Computed values

Task: estimate the DFT (PBEsol) result for a Cu2Sb-type diiron arsenide(1 0 0) slab (9.2-Å-thick slab).
Answer: magnetic moment per atom 1.42 μB/atom

Task: estimate the DFT (PBE) result for the In_Si defect in Ti3C2Si in No. 194 (site fraction 1/8).
Answer: substitution energy E_sub 0.82 eV

Task: estimate the DFT (PBE) result for the neutral Li_Ta defect in ferroelectric lithium tantalate (40-atom supercell).
Answer: average outward displacement of the defect's nearest neighbors 0.099 angstrom and maximum host-atom displacement 0.332 angstrom

Task: estimate the DFT (LDA) result for a 2D form of WSTe in No. 164 (1 layer thick) (remark: doubtful).
Answer: E_vac − E_VBM 6.00 eV

Task: estimate the DFT (r2SCAN) result for a WTaC(11-20) slab in No. 156 (7.7-Å-thick slab).
Answer: electronic DOS in a window of about ±0.2 eV centered on the Fermi energy 0.664 states/eV per atom

Task: estimate the PET-OMAD-S (machine-learned potential) result for ordered Hf0.5Ti1.5N in No. 38 (remark: without LO-TO splitting).
Answer: highest optical phonon frequency at Γ 618 cm-1

In experiments on GaAlO3 (alloy, R-3c), the band gap is 6.45 eV (film, XPS energy-loss onset).
Task: estimate the B3LYP result for Zn substituting for Al in GaAlO3 in R32 (25% Zn).
Answer: calculated max. energy gap near E_F 4.720 eV, calculated energy gap between occupied and unoccupied states 0.000 eV, net μ_spin per cell 1 μ_B and maximum site-projected spin moment 0.142 μ_B

Task: estimate the DFT (PBEsol) result for the neutral V_Sb defect (site 6 of 6) in Al3Ga4InSb6As2 in No. 6 (32-atom simulation cell, with respect to the elemental phases).
Answer: formation energy E_f 2.74 eV

Task: estimate the DFT (LDA) result for FeZr2 in No. 140 (remark: doubtful: it includes the strain energy of another functional's geometry).
Answer: heat of formation -0.17 eV per atom

Q: What does hybrid DFT (HSE06) give for ScInGaN3 in P3m1?
A: The calculated max. energy gap near E_F is 2.918 eV and the calculated energy gap between occupied and unoccupied states is 2.918 eV.

Task: estimate the hybrid DFT (HSE06) result for ZrSiN2O in Cc.
Answer: calculated minimum vertical band gap 4.640 eV

Task: estimate the DFT (r2SCAN) result for Ga4AsN3 in No. 215.
Answer: V/N 13.8 Å³/atom

Q: What does PBE+D3(BJ) give for a 2D form of In6Te3Se2S in No. 8 (1 layer thick)?
A: The ⟨d_NN⟩ is 2.708 angstrom, the vertical distance between the top and bottom atoms is 5.520 angstrom and the length of lattice vector a is 7.153 angstrom.

Task: estimate the DFT (PBE) result for TaNbAl6 in C2/m.
Answer: electronic DOS in a window of about ±0.4 eV centered on the Fermi energy 0.174 states/eV per atom

Q: What does DFT (PBE) give for a 2D form of SnMgI6?
A: The calculated VBM–CBM gap is 1.05 eV.

Q: What does LAK give for Cd substituting for Cu in wurtzite CuI in P63mc (1 in 18) (remark: doubtful: it includes the strain energy of another functional's geometry)?
A: The substitution energy E_sub is 0.75 eV.

Task: estimate the PBEsol+D3 result for the Sn_Bi defect (8-fold site) in Bi2SO5 in No. 39 (site fraction 1/8).
Answer: net μ_spin per cell 1 μ_B and maximum site-projected spin moment 0.417 μ_B

Task: estimate the DFT (PBEsol) result for InSc2YN4 in No. 119 (remark: doubtful).
Answer: low-frequency dielectric constant 70.8

Task: estimate the PBE+D3 result for a 2D form of ordered AlSe0.5S0.5 in No. 160 (thickness of 3 layers) (remark: doubtful).
Answer: electron affinity (EA) 4.12 eV

Task: estimate the r²SCAN+rVV10 result for Li substituting for Pt (site 2 of 3) in AgPt3Au2 in C2 (16.7% Li).
Answer: electronic DOS in a window of about ±0.4 eV centered on the Fermi energy 0.559 states/eV per atom

Q: What does DFT (PBE) give for the neutral V_Al defect (10-fold site) in Al3Ca2As3 in No. 99 (32-atom simulation cell, with respect to the elemental phases) (remark: doubtful: it includes the strain energy of another functional's geometry)?
A: The formation energy E_f is 0.53 eV.

Q: What does DFT (PBE) give for SnNiAg2 in No. 129?
A: The electronic DOS in a window of about ±0.2 eV centered on the Fermi energy is 0.434 states/eV per atom.

Q: What does DFT (r2SCAN) give for PbInTe2 in No. 166 (remark: doubtful)?
A: The electronic DOS in a window of about ±0.4 eV centered on the Fermi energy is 0.420 states/eV per atom.

Q: What does EAM (force field) give for an Al3CuAg(11-20) slab in No. 156 (4.3-Å-thick slab)?
A: The surface energy is 1.00 J/m^2.

Task: estimate the PET-OMat-S+D3(BJ) (machine-learned potential) result for the neutral S_i defect in ordered W0.5Mo0.5S2 in No. 187 (biaxially strained by -3% in the (0001) plane, supercell of 24 atoms, pure-element chemical potentials).
Answer: formation energy E_f 2.73 eV

Q: What does PBE+D3(BJ) give for a sheet of As2SSe2 in Cm (1 layer) (remark: doubtful)?
A: The E_vac − E_VBM is 5.21 eV.

Task: estimate the DFT (LDA) result for ZnCdPF in No. 187.
Answer: heat of formation -0.91 eV per atom

Q: What does DFT (PBEsol) give for the P_Si defect in Ge2SiC in No. 115 (site fraction 1/8)?
A: The electronic DOS in a window of about ±0.4 eV centered on the Fermi energy is 0.138 states/eV per atom.

Q: What does DFT (r2SCAN) give for osbornite (titanium mononitride)?
A: The electronic DOS in a window of about ±0.2 eV centered on the Fermi energy is 0.394 states/eV per atom and the mean magnitude of the group velocity on the Fermi surface is 7.507 10⁵ m/s.

Q: What does DFT (LDA) give for GeSi4C in No. 8 (remark: doubtful: it includes the strain energy of another functional's geometry)?
A: The heat of formation is 0.20 eV per atom.

Experiment gives FeCo (phase not stated) a saturation moment per atom of 2.4 μB (293 K).
Q: What does r²SCAN+rVV10 give for FeCo in No. 166?
A: The magnetic moment per atom is 2.41 μB/atom.

Task: estimate the CHGNet 0.3.0 (machine-learned potential) result for ordered Ge0.5Si0.5O2 in No. 109.
Answer: V/N 8.9 Å³/atom